Computed values

| compound | symmetry | case | measured | method | remark | result |
|---|---|---|---|---|---|---|
| ZnTiWO6 | P3, #143 | - | - | HSE06 | without LO-TO splitting | ω_max(Γ) 859 1/cm |
| CaFeSn(PO4)3 | R3c, #161 | - | - | r2SCAN+U | - | average volume per atom 13.2 Å³/atom |
| Pd16Se7 | I-43m | - | - | r²SCAN | - | orientationally averaged coefficient of linear thermal expansion αL at 300 K from fully quasiharmonic r²SCAN calculations 11.9 ppm/°C; fraction of the positive contribution to thermal expansion canceled by modes with negative Grüneisen parameters at 300 K (r2SCAN) 4 % |
| Cs3VO4 | Pnma, #62 | - | - | HSE06 | - | average volume per atom 23.9 Å³/atom |
| ZnGa2GeN4 | Pmn21 | - | ZnGa2GeN4 (alloy, P63mc): band gap 3.02 eV | HSE06 | - | computed band gap 3.19 eV |
| Sn4GeSbI | F222, #22 | - | - | r²SCAN | - | calculated density 5.70 g/cc; decomposition energy (negative if stable) 108 meV/atom; cohesion energy 2.97 eV per atom |
| ZnGa4As4S | R3m, #160 | - | - | r²SCAN | - | average volume per atom 22.2 Å³/atom |
| CuAlS2 | P-4m2, #115 | temperature: 300, mass of: Cu, mass: 27.0 | - | Boltzmann equation in PET-MAD, on a structure that the potential relaxed and DFT didn't, with Cu's mass set to 27 | - | average lattice thermal conductivity at 300 K from the Boltzmann transport equation (machine-learned potential, mass of one element changed) 12.60 W/(m·K); κL along the highest-κL direction with one element's mass modified (BTE, MLIP, 300 K) 13.95 W/(m·K); smallest principal value of the MLIP-based BTE lattice thermal conductivity tensor at 300 K with the mass of one element artificially altered 9.90 W/(m·K); κ_lat anisotropy (max/min) at 300 K from the phonon BTE using an ML potential, with mass substitution on one element 1.41; MLIP-BTE mean phonon thermal conductivity κph at 300 K with no isotopic disorder and the atomic mass of one element replaced 12.66 W/(m·K); average phonon linewidth-to-frequency ratio at 300 K from the Boltzmann transport equation using a machine-learned potential with the mass of one element altered 2.20 % |